## KBiSTe (space group P21/m)
HSE06 results
hole effective mass (harmonic mean over directions): 0.886 m₀

## Fe-Pt-Ni compound Fe2Pt3Ni (space group P4/mmm)
PBEsol results
ΔE_f: -0.2 eV/atom

## Co-Pd compound Co5Pd (space group P-6m2)
EAM (force field) results
average volume per atom: 12 Å^3/atom

## W-Fe-Pt compound WFePt2 (space group P4/mmm)
LDA results
polycrystalline longitudinal elastic wave velocity v_l: 5.086 km/s
v_t (polycrystal): 2.821 km/s
Debye temperature derived from elastic moduli: 388.8 K

## sodium indium selenide (NaInSe2) (space group R-3m)
r2SCAN results
average volume per atom: 24 Å^3/atom
measured: volume = 23.79 Å³/atom (diffraction)

## TlRbLi2TeSe (space group Pmm2), 3/3 superlattice
PBEsol results
average volume per atom: 27 Å^3/atom

## Ru2CoNi2Al3 (space group R3m)
PBEsol results
lattice parameter a: 4.094 Å
lattice constant c: 20.15 Å
mass density: 7.827 g/cm3
mean distance to the closest neighbouring atom: 2.490 Å
average distance from Ru to its 8 nearest neighbors: 2.511 Å

## zirconium copper arsenide (Zr4CuAs) (space group P4/mcc)
LDA results
DOS within ~0.4 eV of E_F: 0.941 states/eV per atom

## Li3AgH4S4 (space group P2)
HSE06+BSE results
n at 589 nm including e–h interaction: 2.106

## RuSi2 (space group P4/mmm)
PET-OMat-S (machine-learned potential) results
ΔE_f: -0.4 eV/atom
measured: RuSi2 (phase not stated): formation enthalpy = -16 kcal/mol (298 K)

## manganese cobalt nickel silicide (Mn2CoNiSi2) (space group Pmc21), 1/1 superlattice
PBEsol results
average distance from Ni to its 4 nearest neighbors: 2.252 Å

## Ti2SeS (space group P-6m2), 1 + 1 superlattice
N12 results
DOS within ~0.4 eV of E_F: 0.559 states/eV per atom

## Pd-Pt-Au-Zn compound PdPtAuZn (space group P4/mmm), 1/1 superlattice
PBEsol results
DOS within ~0.4 eV of E_F: 0.673 states/eV per atom
G_H: 50.03 GPa
VRH-averaged elastic modulus E: 138.2 GPa
C11: 228.6 GPa
C12: 172.0 GPa
C13: 179.7 GPa

## Y3PSb2 (space group I4/mmm)
PBEsol results
ΔE_f: -1.3 eV/atom

## GeSSe (space group C2/m)
r2SCAN+D3(BJ) results
ΔE_f: -0.3 eV/atom

## Li2RuIrNi2Ga2 (space group P-4m2), 2/2 superlattice
M11-L results
DOS within ~0.4 eV of E_F: 0.438 states/eV per atom

## ordered ZrMo0.5W0.5Se4 (space group Pm), 1/1 superlattice
r2SCAN+rVV10 results
DOS within ~0.4 eV of E_F: 0.497 states/eV per atom

## strontium platinum carbide (SrPt3C) (space group P4mm)
PET-OMAD-S (machine-learned potential) results
G_H: 60.42 GPa
VRH-averaged elastic modulus E: 161.7 GPa
C11: 233.7 GPa
C12: 147.4 GPa
C13: 117.9 GPa
C33: 262.4 GPa

## AgCdInS3 (space group Cm)
HSE06 results
ΔE_f: -0.6 eV/atom

## Sc-Ti-Au compound ScTiAu2 (space group Pmm2), 1/1 superlattice
PBEsol results
average volume per atom: 18 Å^3/atom

## Ca-Cu-Ag-Ga compound Ca4Cu3Ag3Ga2 (space group R-3m), 2/2 superlattice
r2SCAN results
DOS within ~0.4 eV of E_F: 0.458 states/eV per atom

## Hf-Ti-Cu compound HfTiCu3 (space group P4mm), 1/1 superlattice
r2SCAN results
magnetization M: 0.1 μ_B/atom

## manganese aluminum gallium germanide (Mn2Al4GaGe) (space group P-3m1), 2/2 superlattice
PET-OMat-S (machine-learned potential) results
ΔE_f: -0.1 eV/atom

## thallium rubidium lithium selenide (TlRbLi2Se2) (space group P4mm)
r2SCAN-L results
average electron effective mass: 0.59 m₀